First-principles data

trigonal Sr₂MgC₃O₉ (space group P31c)
functional: r2SCAN
volume per atom: 12 Å3/atom

orthorhombic In₅Ir₂Sr (space group Immm)
functional: r2SCAN
volume per atom: 23 Å3/atom

α-NaMnO2 (space group C2/m)
functional: r2SCAN+U+rVV10
volume per atom: 11 Å3/atom
measured: volume 10.70 Å³/atom (diffraction)